Computed values

With rev-vdW-DF2, we obtain for the neutral point defect V_{Te} (site 3 of 4) in Mo₃WTe₈ [Pmm2, orthorhombic] (supercell of 24 atoms) a computed E_gap (HOMO-LUMO) of 0.139 eV.
With GGA-PBEsol, we obtain for Bi₂Sb₂S₃Te₃(010) [Cm, monoclinic] (film thickness 4.1 Å) a surface energy σ of 0.24 J m⁻².
With GGA-PBE, we obtain for the (11-20) surface of Pb2SeTe [R-3m] (4.4 Å film) an ionization potential of 4.70 eV.
With optB88-vdW, we obtain for the neutral point defect In_{Ga} (site 2 of 5) in Ga₅InTe₆ [Cm, monoclinic] (36-atom cell, chemical potentials of the pure elements) (remark: doubtful: it includes the strain energy of another functional's geometry) a defect formation energy of 0.32 eV.
Calculations on Ga₃InAs₂Sb₂ [Pm, monoclinic] with LDA yield a V/N of 26.3 Å3/atom.
With r2SCAN+D3(BJ), we obtain for the neutral point defect V_{Mo} in 2H-molybdenum diselenide (supercell of 24 atoms) a computed largest energy gap near the Fermi level of 0.285 eV and a computed E_gap (HOMO-LUMO) of 0.000 eV. Measurements on undoped MoSe2 (2H, P63/mmc) find a band gap of 1.09 eV.
Calculations on spinel cadmium ferrite [Fd-3m, cubic] with GGA-PBE yield a V/N of 12.2 Å3/atom.
Calculations on a neutral H interstitial in W3MoS4Te4 [Pm] (24-atom cell, from the pure elements) with r²SCAN (remark: doubtful: it includes the strain energy of another functional's geometry) yield a defect formation energy of 0.97 eV.